CdBe2Ge2 in P4/nmm, #129 was studied in DFT-LDA, where its volume equals 14.9 Å³ per atom.
Within DFT (PBEsol), La3Tl in Pm-3m, #221 (under biaxial strain of +1.2% in the (001) plane) is found to have a volume of 31.0 Å³ per atom. Measurements on unstrained La3Tl (Pm-3m) find a volume of 33.75 Å³/atom (diffraction).
ordered CdTe0.75Se0.25 in P-43m, #215 (under biaxial strain of -1% in the (111) plane) was studied in SevenNet-l3i5 (machine-learned potential), where its volume equals 34.4 Å³ per atom.
Within DFT-LDA, TaMoSe2Te2 in P3m1, #156 (under biaxial strain of +2.4% in the (0001) plane) is found to have a volume of 23.2 Å³ per atom.
IrCoNi2Si4 in Pm, #6 (under biaxial strain of +1.5% in the (001) plane) was studied in MACE-MPA-0 (machine-learned potential), where its volume equals 12.9 Å³ per atom.
InSbSe2 in I4/mcm was studied in DFT-LDA, where its volume equals 24.9 Å³ per atom.
Within DFT (r2SCAN), Ba2ScNbO6 in Pmm2, #25 (under biaxial strain of -1.2% in the (010) plane) is found to have a volume of 13.9 Å³ per atom.
Within DFT (PBE), ordered Sc0.8In0.2N in R-3m, #166 (under biaxial strain of -1% in the (0001) plane) is found to have a volume of 11.7 Å³ per atom.
NiCoPt2 in Cmmm, #65 (under biaxial strain of +2% in the (010) plane) was studied in DFT (PBEsol), where its volume equals 13.1 Å³ per atom.
Within revPBE, ordered Hf0.5Ti0.5N in P4/mmm, #123 is found to have a volume of 11.0 Å³ per atom.
Within DFT (r2SCAN), SnZr2CGe2 in I-4m2, #119 (under biaxial strain of -1.5% in the (001) plane) is found to have a volume of 23.5 Å³ per atom.
Within LAK, NbP in I41md (at 7.5 GPa) is found to have a volume of 15.7 Å³ per atom.